Computed values

* copper germanium sulphide(110) surface in Cmc21, 11.1 Å slab: HISS calculated minimum direct energy gap 2.514 eV [experiment: bulk Cu2GeS3 (Cc): band gap 1.59 eV (exciton photoluminescence)]
* Zr6CO2(10-10) surface in P-31m, 14.6 Å slab: r²SCAN surface energy σ 1.66 J/m²